Task: estimate the r2SCAN meta-GGA result for La2FeReN5 [P4/mmm].
Answer: cell volume per atom 13 A^3/atom

Task: estimate the r2SCAN meta-GGA result for Co2Ni2PdZn5 [P4/mmm].
Answer: cell volume per atom 12 A^3/atom

Q: What does r2SCAN+rVV10 give for TlAgCdSe2 [Pnma]?
A: The cell volume per atom is 25 A^3/atom.

Task: estimate the r2SCAN+rVV10 result for Na3GeSe3 [P2_1/c].
Answer: cell volume per atom 25 A^3/atom

Q: What does r2SCAN meta-GGA give for cubic Sr2CaWO6?
A: The cell volume per atom is 14 A^3/atom.
Experimentally, Sr2CaWO6 (P21/c) has a volume of 13.84 Å³/atom (293 K, diffraction).

Task: estimate the GGA-PBE result for FeCo3P4 [Pmc21].
Answer: cell volume per atom 11 A^3/atom

Task: estimate the r2SCAN+rVV10 result for B2SeS2 [Cm].
Answer: cell volume per atom 25 A^3/atom

Q: What does r2SCAN meta-GGA give for Sr2CmTaO6 [P2_1]?
A: The cell volume per atom is 15 A^3/atom.

Task: estimate the r2SCAN meta-GGA result for rocksalt YN.
Answer: cell volume per atom 15 A^3/atom
When it is measured, the volume is 14.65 Å³/atom (diffraction).

Task: estimate the r2SCAN meta-GGA result for Mn5FeC3 [P2/m].
Answer: cell volume per atom 10 A^3/atom

Task: estimate the r2SCAN+rVV10 result for LaPaSe4 [P2/m].
Answer: cell volume per atom 32 A^3/atom

Q: What does r2SCAN+rVV10 give for SnTaSe2 [P6_3/mmc]?
A: The cell volume per atom is 23 A^3/atom.

Task: estimate the r2SCAN meta-GGA result for Zr2FeNiSi2 [P-62m].
Answer: cell volume per atom 15 A^3/atom

Task: estimate the r2SCAN meta-GGA result for Li2MgGeO4 [Pc].
Answer: cell volume per atom 11 A^3/atom

Task: estimate the r2SCAN meta-GGA result for CaMgRhH6 [F-43m].
Answer: cell volume per atom 9 A^3/atom

Q: What does r2SCAN+rVV10 give for CsCuCl2 [I4/mcm]?
A: The cell volume per atom is 31 A^3/atom.

Task: estimate the GGA-PBE result for PtGeSe [Pca2_1].
Answer: cell volume per atom 19 A^3/atom
As measured, it has a volume of 18.24 Å³/atom (diffraction).

Task: estimate the r2SCAN meta-GGA result for Th6ZrAu3 [P6_3mc] (non-spin-polarized).
Answer: cell volume per atom 29 A^3/atom

Q: What does r2SCAN meta-GGA give for Ag3VO4 [P1]?
A: The cell volume per atom is 15 A^3/atom.
In experiments on Ag3VO4 (C2/c), the volume is 14.55 Å³/atom (153 K, diffraction).

Q: What does r2SCANh give for Ruddlesden-Popper SrGd2Al2O7?
A: The cell volume per atom is 11 A^3/atom.

Q: What does r2SCAN+rVV10 give for CsAlI4 [I-4]?
A: The cell volume per atom is 43 A^3/atom.

Task: estimate the r2SCAN meta-GGA result for Hf2Co7 [C2/m] (non-spin-polarized).
Answer: cell volume per atom 12 A^3/atom

Q: What does HSE06 hybrid DFT give for Rb2PdPo2 [Immm]?
A: The cell volume per atom is 38 A^3/atom.

Q: What does r2SCAN meta-GGA give for BaMnS2 [Pnma]?
A: The cell volume per atom is 25 A^3/atom.